Computed values

Compound; Space group; System; Functional; Remark; Result; experiment
V3Co4Be7Si; Fm-3m; (100)-oriented surface; r²SCAN; -; specific surface energy 2.69 J/m2; -
Sr3LaZr4AsO11; P21; -; r²SCAN; -; calculated minimum direct band gap 1.65 eV; -
PbHfO3; Pnma; -; r²SCAN; -; "shear modulus G 35 GPa; Young's modulus E 91 GPa"; -
Ba2CaO3; P-3m1; -; HSE06; -; calculated electronic band gap 3.66 eV; -
KNi2O4; P2_1/m; -; r2SCAN+U; the magnetic order is undecided; "largest atom-resolved magnetic moment 0.94 μB; magnetisation μ_0M 0.13 T; min(E_non-FM) − E_FM 0.0 meV per magnetic atom"; -
Hf2In2N; R-3m; -; r²SCAN; -; atomic volume 18.6 Å3/atom; -
TiWC2; P6_3/mmc; (10-10)-oriented surface; r²SCAN; -; specific surface energy 2.87 J/m2; -
ordered Cd0.25Zn0.75S; P-43m; -; HSE06; -; calculated electronic band gap 2.99 eV; Cd0.25Zn0.75S (alloy, P63mc): band gap 3.2 eV (film, optical absorption)
BaRhPdInPb; P4/nmm; (100)-oriented surface; r²SCAN; -; specific surface energy 0.78 J/m2; -
KPr3C2Te3; C2221; -; r2SCAN+rVV10; -; B_0 30 GPa; -
Nb4VBi2; I4/mmm; -; r²SCAN; -; "largest atom-resolved magnetic moment 1.28 μB; magnetisation μ_0M 0.00 T; magnitude of the spin polarisation P at the Fermi energy 0.00 %; min(E_non-FM) − E_FM -35 meV per magnetic atom"; -
Mn4H17P9O23; P1; -; r2SCAN+U+rVV10; -; layer exfoliation energy 7.0 meV Å⁻²; -
NiFe2AsTe2; Pm; -; r²SCAN; -; atomic volume 22.1 Å3/atom; -
Li2Mg2O3; R-3m; -; r²SCAN; -; calculated minimum direct band gap 5.76 eV; -
NiRu; Pmmn; -; r²SCAN; -; E_f 0.11 eV atom⁻¹; -
NaSbO2; Ccc2; -; r²SCAN; -; net spin moment 0.00 μB per atom; -
Re2TcI9; P2_1/m; -; r2SCAN+rVV10; -; net spin moment 0.00 μB per atom; -
YPd5Bi2; I4/mmm; -; r²SCAN; -; B_0 49 GPa; -
Al4RhF15; R-3c; -; r²SCAN; -; calculated electronic band gap 2.76 eV; -
RaPdSi; P2_13; (201)-oriented surface; GGA-PBEsol; -; specific surface energy 0.92 J/m2; -
AlSbO4; P-421m; -; r²SCAN; -; "D_calc 5.75 g/cm³; formation energy ΔE_cp relative to the most competing phases -105 meV/atom; crystal binding energy relative to isolated atoms 5.20 eV atom⁻¹"; -
Ge; C2/m; -; r2SCAN+rVV10, for its lowest face; -; "surface energy γ 0.76 J/m2; work function Φ 4.53 eV"; Ge (diamond, Fd-3m): work function 5 eV
CoRh3; P6_3/mmc; H_i; r²SCAN; -; "H–host binding energy for a single guest atom -0.18 eV; change in cell volume induced by one extra hydrogen atom 2.1 Å^3; net spin moment change of the simulation cell after inserting one hydrogen atom -0.06 μB; total moment difference M_tot(host) − M_tot(host + one H atom) 0.06 μB"; -
Cd6ZnSb2Te4; C2/c; -; r2SCAN+rVV10; -; calculated electronic band gap 0.58 eV; -
Mn2FeN3; C2/c; (100) surface; r²SCAN; -; work function φ 4.27 eV; -
Pr4Ga2O9; P2_1/c; -; HSE06; 4f levels left out; "calculated minimum direct band gap 5.15 eV; bandgap calculated with spin–orbit coupling (SOC) 5.14 eV"; -
As4S6; Fd-3m; As_S; r2SCAN+rVV10, against HSE06's band edges; -; "donor ionization energy 1.56 eV; acceptor transition level relative to the valence band maximum 2.12 eV; depth of the defect's deepest level from the nearer band edge 1.41 eV; peak emission energy E_em of the defect 1.66 eV; classical capture barrier height in the configuration coordinate diagram 1.49 eV"; -
Sr3Lu(BO3)3; R-3; -; HSE06; -; "calculated minimum direct band gap 6.38 eV; D_calc 4.93 g/cm³; formation energy ΔE_cp relative to the most competing phases -2 meV/atom"; -
Ga14RuSiN16; Cm; -; HSE06; -; calculated electronic band gap 1.16 eV; -
Ta2GeB3; Cmcm; -; r²SCAN; -; E_f -0.51 eV atom⁻¹; -
PbO; P4/ncc; -; r²SCAN; -; E_f -1.22 eV atom⁻¹; PbO (litharge, P4/nmm): formation enthalpy -219 kJ/mol, or -1.13 eV/atom (298 K)
CdGa2O4; R-3m; (10-11) surface; r²SCAN; -; specific surface energy 0.61 J/m2; -